[DFT-PBEsol] Sc₃HfZr₂Ni₆ [C2/m, #12], +1% (001) biaxial strain: volume = 15.6 Å³/atom
[DFT-PBEsol] In2AlSb3 [P3m1]: volume = 32.7 Å³/atom
[DFT-r2SCAN] NaIn₂I₂Cl [C2/c, #15]: volume = 34.1 Å³/atom
[vdW-DF2] SrRuTeO₆ [P312, #149], at a pressure of 10 GPa: volume = 13.7 Å³/atom
[DFT-PBEsol] AlGa2PBi2 [I-4m2]: volume = 27.5 Å³/atom
[DFT (LDA)] Cu₂PbTe₃ [Imm2, #44]: volume = 28.3 Å³/atom
[WC] Ag₃As [Pm-3m, #221]: volume = 29.6 Å³/atom
[DFT-PBEsol] Zr₃Te [Pm-3m, #221]: volume = 21.1 Å³/atom
[DFT (LDA)] cubic BaFeO₃, -1.2% (111) biaxial strain: volume = 11.2 Å³/atom; vs measured: unstrained BaFeO3 (R3m): volume 13.08 Å³/atom (293 K, diffraction)
[rev-vdW-DF2] CaV₂O₆ [C2/m, #12], -0.5% strain applied along the [001] axis: volume = 13.9 Å³/atom
[N12] Cu2Ge2STe3 [R3m]: volume = 20.5 Å³/atom
[DFT-r2SCAN] TlBiTe2 [R3m]: volume = 36.2 Å³/atom
[TM] CsRbCd₂P₂ [P-3m1, #164]: volume = 30.4 Å³/atom
[MACE-MPA-0 (machine-learned potential)] Ti3Ir2NiZnAl2 [Amm2]: volume = 14.8 Å³/atom
[DFT-PBEsol] Sr₂OIBr [Ima2, #46], +1.5% (100) biaxial strain: volume = 29.4 Å³/atom
[GFN1-xTB (tight binding)] In₆As₅N [P31m, #157], -1% (10-10) biaxial strain: volume = 25.3 Å³/atom
[DFT-PBEsol] ScPtPdIn [F-43m], -3.6% biaxial strain in the (111) plane: volume = 16.5 Å³/atom
[mBEEF] Zr₆CoSe₂ [P-62m, #189]: volume = 19.1 Å³/atom
[SCAN+rVV10] HgAl₄As₄Se [R3m, #160]: volume = 23.7 Å³/atom
[DFT-r2SCAN] Sr₆AgN [C2/m, #12]: volume = 40.2 Å³/atom
[DFT-r2SCAN] Sc₂Co₂MnFeGe₄ [C222, #21] (remark: not the ground state): volume = 15.4 Å³/atom
[WC] Mg₂WAu₃ [P4/mmm, #123]: volume = 16.9 Å³/atom
[DFT-r2SCAN] Mg3Pd6Ag2Au [C2/m], -0.8% biaxial strain in the (001) plane: volume = 15.7 Å³/atom
[MACE-MPA-0 (machine-learned potential)] CuNbO₃ [C2/m, #12]: volume = 14.6 Å³/atom; vs measured: volume 13.54 Å³/atom (diffraction)
[DFT-HSE06] BaRuAs [P4/nmm, #129], +1% (001) biaxial strain: volume = 29.3 Å³/atom
[DFT (LDA)] Tl₂SeBr₆ [I4/m, #87]: volume = 28.0 Å³/atom
[PET-OMAD-S (machine-learned potential)] Ag₂GeS₃ [Cc, #9], -0.5% (010) biaxial strain: volume = 21.4 Å³/atom; vs measured: unstrained Ag2GeS3 (Cmc21): volume 22.06 Å³/atom (diffraction)
[GAM] cristobalite-like GeSe2 [I-42d]: volume = 30.6 Å³/atom
[DFT-HSE06] Na₃Sr₃AsSb₂ [P-62m, #189], at a pressure of 1.5 GPa: volume = 29.2 Å³/atom
[DFT-r2SCAN] GdGaO₃ [C2/m, #12]: volume = 12.8 Å³/atom
[PET-MAD-S 1.6 (machine-learned potential)] Ca₂YMg₃ [P4/mmm, #123]: volume = 30.3 Å³/atom
[DFT (LDA)] SrCaS₂ [R-3m, #166]: volume = 23.6 Å³/atom